Computed values

Compound; Symmetry; System; Theory; Remark; Result; lab value
monoclinic BiRhSb; P2₁/c; (100) surface plane; BEEF-vdW, on RPBE's structures; -; "E_ads(H) from BEEF-vdW 0.03 eV; BEEF-vdW-computed energy of adsorption for OOH 3.48 eV; ΔΔE_ads(H − OOH) from DFT with BEEF-vdW -3.45 eV"; -
orthorhombic Sn₃CrAg₈Te₄S₈; Fmm2; (100) surface plane; r²SCAN+rVV10; perhaps lowered by a distortion; surface energy 0.55 J m-2; -
Fe9Co7; Pm-3m; (100) surface; r²SCAN+rVV10; -; surface energy 3.34 J m-2; -
hexagonal AlTi₃C₂; P6₃/mmc; -; DFT-LDA; -; bulk modulus B_0 177 GPa; bulk modulus 156 GPa (MAX phase)
monoclinic HgNO₂; P2₁/c; -; r²SCAN+rVV10; -; V/N 16.1 Å³ per atom; -
RbNdSe2; R-3m; -; DD-r²SCANH; 4f levels left out; theoretical band gap 3.27 eV; -
monoclinic Ni₅B₂; C2/c; Seᵢ; r2SCAN meta-GGA; -; "volume occupied by a single inserted Se atom 19.2 Å^3; change in total magnetic moment of the cell on adding one Se atom 0.00 μB"; -
tetragonal Fe₂YGe₂; I4/mmm; -; r2SCAN meta-GGA; -; "largest atomic magnetic moment 2.77 μB; magnetisation μ_0M 0.74 T; magnitude of the spin polarisation P at the Fermi energy 4 %; FM stabilisation energy against the most favourable competing order 33 meV per magnetic atom"; -
monoclinic Sc₅S₇; C2/m; (101) surface plane; r²SCAN+rVV10; -; vacuum work function 4.43 eV; -
tetragonal Be₂MoTa₂; P4/mbm; (100) surface plane; r2SCAN meta-GGA; -; vacuum work function 4.33 eV; -
tetragonal CdCa₄O₅; I4/m; -; G0W0 with the Bethe-Salpeter equation (from r²SCAN); -; "lowest direct excitonic transition energy from G₀W₀ and the Bethe–Salpeter equation 4.77 eV; theoretical binding energy of the exciton associated with the optical gap 0.33 eV"; -
rhombohedral Zr₆CO; R32; -; r2SCAN meta-GGA; -; "mass density 6.42 g/cm³; formation energy ΔE_cp relative to the most competing phases 51 meV atom⁻¹; cohesive energy E_c 6.56 eV atom⁻¹; electronic density of states at the Fermi level N(E_F) 0.87 per eV per atom"; -
antiperovskite Sc3InN; Pm-3m; (210) surface; r²SCAN+rVV10; -; vacuum work function 3.42 eV; -
orthorhombic Pd₃Ta₂S₈; Pbam; -; r²SCAN+rVV10; -; theoretical band gap 0.93 eV; -
Nd2W2C3; C2/m; -; r2SCAN meta-GGA; -; formation energy from the elements -0.28 eV atom⁻¹; -
tetragonal Mg₆BaGe₂; P4/mmm; -; r2SCAN meta-GGA; -; formation energy from the elements -0.30 eV atom⁻¹; -
hexagonal Ir₃Zr₅; P6₃/mcm; (10-12) surface plane; r2SCAN meta-GGA; -; vacuum work function 3.90 eV; -
hexagonal Ga₃InTe₄; P6₃mc; -; HSE06 hybrid DFT; -; theoretical band gap 0.91 eV; -
cubic In₂RuLi; Fm-3m; -; r2SCAN meta-GGA; -; V/N 16.9 Å³ per atom; volume 16.69 Å³/atom (diffraction)
monoclinic CrPSe₃; C2/m; -; HSE06 hybrid DFT; -; theoretical minimum direct band gap 0.51 eV; -
orthorhombic SrGe₂O₅; Cmce; neutral V_O, in the oxygen-rich limit; r2SCAN meta-GGA; -; formation enthalpy 3.07 eV; -
tetragonal Zr₃SrN₄; I4/mmm; (100) surface plane; RPBE; -; RPBE adsorption energy of C 2.97 eV; -
tetragonal InHf; P4/mmm; (110) surface plane; r²SCAN+rVV10; -; surface energy 1.61 J m-2; -
hexagonal CuCaP; P6₃/mmc; -; r2SCAN meta-GGA; -; formation energy from the elements -1.00 eV atom⁻¹; -
rhombohedral Hf₃Sc₅N₈; R-3m; -; r2SCAN meta-GGA; -; net magnetization 0.00 Bohr magnetons per atom; -
Ca4GeSiO8; F-43m; (210) surface; r2SCAN meta-GGA; -; surface energy 1.13 J m-2; -
SrCuSb; P63/mmc; (11-24) surface; r2SCAN meta-GGA; -; surface energy 0.73 J m-2; -
tetragonal CoScC₂; P4/nmm; (111) surface plane; r2SCAN meta-GGA; -; r2SCAN E_ads(NH₃, molecular) -1.03 eV; -
monoclinic BiCsO₂; C2/c; -; DD-RSH-CAM with spin-orbit coupling; -; theoretical band gap 4.59 eV; -
tetragonal Sc₄As₂O; I4/mmm; (110) surface plane; r²SCAN+rVV10; -; surface energy 1.18 J m-2; -
rhombohedral MoMg₃O₆; R3; Niᵢ; r2SCAN meta-GGA; -; "E_b of one added Ni atom -1.86 eV; volume occupied by a single inserted Ni atom 9.7 Å^3; change in total magnetic moment of the cell on adding one Ni atom 0.00 μB"; -
monoclinic La₂C₂Te; C2/c; -; r2SCAN meta-GGA; -; formation energy from the elements -0.99 eV atom⁻¹; -